DFT results

formula, space group, system, functional, remark, computed lowest direct bandgap [eV], expt.
K2O2, Cmce, -, HSE06+D3, -, 4.34, -
K2PdSe10, Pbam, -, PBE0, -, 2.54, -
forsterite (Mg2SiO4), Pnma, on the r2SCAN structure, an optimally tuned hybrid, -, 8.65, "band gap = 8.4 eV (forsterite, single crystal)"
β-GaS, -, at the r2SCAN+rVV10 geometry, G0W0 from HSE06, -, 3.33, smallest direct gap = 3.1 eV (hexagonal layered)
Ca2InNbO6, P21/c, -, PBE, -, 3.56, -
olivine LiNiPO4, -, -, HSE06, -, 5.63, "optical gap = 5.1 eV (powder, main absorption edge in diffuse reflectance)"
Ba2SmInSe5, Cmc21, on the r2SCAN+rVV10 structure, DD-r2SCANH, 4f levels left out, 2.39, -
BaIn2O4, P21/c, -, r2SCAN, -, 1.85, "band gap = 2.8 eV (monoclinic, powder, diffuse reflectance)"